## monoclinic Hf4CN3 (C2/m), started as C2/m (form 2)
r2SCAN+rVV10 results
remark: doubtful: it includes the strain energy of another functional's geometry
energy per atom referenced to form 1 in space group C2/m: -6.35 meV per atom

## As2S3, sheet, +2% uniaxial strain in its plane, at right angles to a shortest lattice vector, other dimensions held
PBEsol+D3 results
strain-induced change in total energy: 2.528 meV per atom
uniaxial stress (tension positive): 0.862 N/m

## rock-salt lithium chloride (Fm-3m), at 3 GPa
DFT-LDA results
hole conductivity effective mass (directional harmonic mean): 1.122 mₑ

## tetragonal silicon disulfide (SiS2) (P4_2/mnm)
PET-OMAD-S (machine-learned potential) results
formation energy from the elements: -0.43 eV atom⁻¹
lab value: SiS2 (Ibam): formation enthalpy -250.6 kJ/mol (298 K)

## orthorhombic ordered GaP0.25As0.75 (Amm2), -1.5% biaxial strain in the (001) plane
GFN1-xTB (tight binding) results
remark: without LO-TO splitting
top zone-centre optical mode: 300 cm-1

## cubic yttrium phosphide (YP) (F-43m)
DFT-LDA results
remark: doubtful: it includes the strain energy of another functional's geometry
energy difference ΔE vs. the rock salt (B1) structure: 678.1 meV per atom

## trigonal ordered Sn0.25Si0.75 (P3m1), at 3 GPa
DFT (PBEsol) results
lattice constant a: 3.964 Å
unit-cell parameter c: 6.596 Å
density: 3.755 g/cm3
average nearest-neighbor distance: 2.390 Å
shortest bond length from Sn to its first coordination sphere: 2.497 Å
maximum distance from Sn to its first-shell neighbors: 2.561 Å

## rhombohedral MgSrS2 (R-3m), -1% uniaxial strain along [11-20]
DFT (PBE) results
strain-induced change in total energy: 0.580 meV per atom
uniaxial stress (+ tensile, − compressive): -0.786 GPa

## RuCo2NiSi8 (R3m), -2% uniaxial strain along [0001]
MACE-MPA-0 (machine-learned potential) results
cell volume per atom: 13.5 Å3/atom

## B2 ruthenium aluminide, -2.4% uniaxial strain along [110]
DFT (PBEsol) results
remark: without LO-TO splitting
top zone-centre optical mode: 345 cm-1

## β-silicon carbide, +2.4% uniaxial strain along [001], other dimensions held
DFT-LDA results
remark: without LO-TO splitting
top zone-centre optical mode: 780 cm-1
lab value: unstrained SiC (3C (zinc blende), F-43m): highest zone-centre phonon 797.5 cm⁻¹ (292 K, FTIR reflectance)

## trigonal In3As2Sb (P3m1)
r2SCAN+D3(BJ) results
cell volume per atom: 30.1 Å3/atom

## tetragonal Ti2SnCaO6 (P4/mmm)
DFT (PBE) results
formation energy from the elements: -2.64 eV atom⁻¹

## α-gallium phosphate
DFT-LDA results
remark: doubtful
hole conductivity effective mass (directional harmonic mean): 6.475 mₑ

## orthorhombic NiPdPtFe (Pmmm)
SevenNet-l3i5 (machine-learned potential) results
remark: without LO-TO splitting
top zone-centre optical mode: 206 cm-1

## cubic InAgK2Br6 (Fm-3m)
PET-OMAD-S (machine-learned potential) results
bulk modulus K: 28 GPa